Simulation summary

AM05 predicts that tetragonal Sr2HfPbO6 (I4/m) has an atomic volume of 14 Å³ per atom.
Measurements on unstrained BaS (Fm-3m) find a volume of 32.58 Å³/atom (diffraction). AM05 predicts that rock-salt BaS (Fm-3m) (+2% uniaxial strain along [110]) has an atomic volume of 33 Å³ per atom.